Co₃B [Pnma, orthorhombic] by DFT (r2SCAN) → net spin moment 1.06 μB per atom [measured: saturation moment per atom = 0.833 μB (Fe3C type)]
TiNb2ON4 [Cmcm] by the Wannier-Mott model (on r²SCAN's masses and permittivity) → Wannier-Mott exciton radius 13.2 Å, exciton binding energy Eb (Wannier–Mott model) 0.056 eV
Na₄Hf₃Se₁₄ [C2/c, monoclinic] by r²SCAN+rVV10 → net spin moment 0.00 μB per atom
Y₂CBr₂ [P3̄m1, trigonal] by PBEsol's bands and phonons, by Fröhlich's formula → Fröhlich α (greater of the electron and hole values) 1.8
Lu2CCl2 [P3m1] by r²SCAN+rVV10 (remark: or more) → electron effective mass in the heaviest direction 50 m_0, largest principal effective mass of holes 50 m_0
BaLa₂ZnO₅ [I4/mcm, tetragonal] by GW (G₀W₀@r²SCAN) → calculated band gap Eg 5.37 eV [measured: optical gap = 4.7 eV (roughly, from a Tauc plot for an indirect gap, at an unstated temperature, by diffuse reflectance, on a powder)]
BiTeCl [P6₃mc, hexagonal] by r²SCAN+D4 → low-frequency dielectric constant 24.4
chalcopyrite CuGaTe2 [I-42d] by an independent-particle absorption spectrum (r²SCAN+rVV10, shifted to HSE06's gap) → birefringence (λ = 589 nm) 0.023, refractive index at a wavelength of 589 nm 4.07, calculated absorption onset offset E_onset − Eg 0.07 eV [measured: refractive index = 2.83 (at 2480 nm)]
Bi₂InPSe₃ [P3m1, trigonal] by rev-vdW-DF2 → E_form -0.30 eV atom⁻¹
O3-NaCoO2 [R-3m], temperature: 300 by Boltzmann equation in PET-MAD (on a structure that the potential relaxed and DFT didn't) → MLIP-BTE ⟨κ_lat⟩ at 300 K 41.10 W/m·K, κL along the highest-κL direction (BTE, MLIP, 300 K) 54.40 W/m·K, Boltzmann-transport lattice thermal conductivity κl along the poorest-conducting direction at 300 K from a machine-learned force field 14.4 W/m·K, κL anisotropy (max/min) at 300 K from the phonon BTE with an ML potential 3.79, κL,avg (300 K, isotopically pure, BTE, MLIP) 41.10 W/m·K, MLIP-predicted mean relative line width of the phonon modes at 300 K from the Peierls-Boltzmann equation 0.8 % [measured: thermal conductivity = 37 W/(m K) (in the basal plane, 300 K)]
NaNbN₂ [I4̄2d, tetragonal] by r²SCAN+rVV10 → net spin moment 0.00 μB per atom
Y₂BiI₂ [P3̄m1, trigonal] by r²SCAN+rVV10 → mass per unit volume 6.03 g/cm^3, energy relative to the most stable decomposition products -9 meV per atom, cohesive energy (E_coh) 4.19 eV atom⁻¹, density of states at the Fermi level 0.31 per eV per atom
LiMgSCl [Pmn2₁, orthorhombic] by DFT (r2SCAN) (remark: without LO-TO splitting) → top zone-centre optical mode 398 cm-1
BaPb₃Cl₈ [Pm3̄m, cubic] by r²SCAN+rVV10 → highest Γ-point phonon frequency without LO–TO splitting 212 cm-1, position of the strongest Raman peak between 120 and 400 cm⁻¹ 182 cm-1, Raman scattering efficiency of the strongest peak in the 120–400 cm⁻¹ range 576.6 10⁻⁹ per cm and steradian, total Raman scattering efficiency in the 120–400 cm⁻¹ range (excluding LO modes) 586.7 10⁻⁹ per cm and steradian, area of the most intense Raman band in the 120–400 cm⁻¹ range as a percentage of the full-spectrum area 84 %
CsAl₂S₃Br [C2, monoclinic] by hybrid DFT (HSE06) → calculated minimum direct energy gap 4.82 eV
YTe3 [Cmcm] by r²SCAN+rVV10 → mass per unit volume 6.53 g/cm^3, energy relative to the most stable decomposition products -21 meV per atom, cohesive energy (E_coh) 4.05 eV atom⁻¹, density of states at the Fermi level 0.20 per eV per atom
La₂YTh [P4/mmm, tetragonal] by DFT (PBEsol) → cell volume per atom 32.2 Å³ per atom
Sr₄NiPd [Pmc2₁, orthorhombic] by DFT (PBEsol) → mass per unit volume 4.14 g/cm^3, density of states at the Fermi level 0.53 per eV per atom
Rb₃PdH₃ [P4/mmm, tetragonal] by r²SCAN+rVV10 → calculated band gap Eg 1.26 eV
MgCuP [Pnma, orthorhombic] by r²SCAN+rVV10 → net spin moment 0.00 μB per atom
Mg₂B₃C [Pmm2, orthorhombic] by DFT (r2SCAN) → energy width ΔE of the transparent range above the lowest plasmon resonance 1.87 eV, photon-energy span of the hyperbolic band 0.00 eV, chroma √(a*² + b*²) 16, CIE L* 70, CIELAB red–green component 8, b* 14
HfGeTe₄ [Cmc2₁, orthorhombic] by DFT (r2SCAN) → electron band mass 0.35 m_0
BaMgBiCl [P4/nmm, tetragonal] by r²SCAN+rVV10 → E_form -1.63 eV atom⁻¹
W₂B₇ [P6₃/mmc, hexagonal] by DFT (r2SCAN) → reflectance at a wavelength of 58.4 nm from time-dependent density functional theory 46.3 %, reflectance at a wavelength of 30.4 nm from time-dependent density functional theory 0.60 %, TD-DFT optical penetration depth δp at λ = 58.4 nm 6.4 nm, TD-DFT optical penetration depth δp at λ = 30.4 nm 28.0 nm
Cs₂KCoF₆ [Fm3̄m, cubic] by DFT (r2SCAN) → E_form -2.79 eV atom⁻¹
Li₅Pt₃B [P6̄2m, hexagonal] by DFT (r2SCAN) → net spin moment 0.00 μB per atom
rhombohedral CaUO₄ by r²SCAN+rVV10 → mass per unit volume 7.52 g/cm^3, energy relative to the most stable decomposition products -144 meV per atom, cohesive energy (E_coh) 6.79 eV atom⁻¹ [measured: density = 7.45 g/cm³]
tetragonal CsAuBr3 perovskite [I4/mmm] by hybrid DFT (HSE06) → calculated band gap Eg 0.74 eV [measured: optical gap = 1.6 eV (distorted perovskite, optical reflectivity)]
ordered AlI₁.₅Br₁.₅ [P31m, trigonal], temperature: 300, doping: 19 by DFT (r2SCAN) → conductivity mass of electrons (n = 10¹⁹ cm⁻³, T = 300 K) 0.73 m_0, Fermi surface complexity factor at an electron concentration of 10¹⁹ cm⁻³ and 300 K 1.0, maximum n-type power factor along the best axis at 300 K (τ = 10 fs) 5.0 μW/(cm K²), conductivity effective mass m*c for 10¹⁹ cm⁻³ p-type doping at 300 K 0.61 m_0, p-type complexity factor Nv*K* at 300 K and p = 10¹⁹ cm⁻³ 2.9, best-axis power factor S²σ at optimal hole doping at 300 K for a relaxation time of 10 fs 11.9 μW/(cm K²)
NbOClF [C2, monoclinic] by r²SCAN+rVV10 → cell volume per atom 17.1 Å³ per atom
PbScO₂F [P4mm, tetragonal] by at 0 K, r²SCAN → largest clamped electro-optic coefficient 1.20 pm/V, maximum clamped electro-optic figure of merit n³r 10.4 pm/V, highest ratio of constant-strain n³r to relative permittivity along the field 1.05 pm/V
LaLuAu₄Cd₂ [P4/mmm, tetragonal] by DFT (r2SCAN) → E_form -0.68 eV atom⁻¹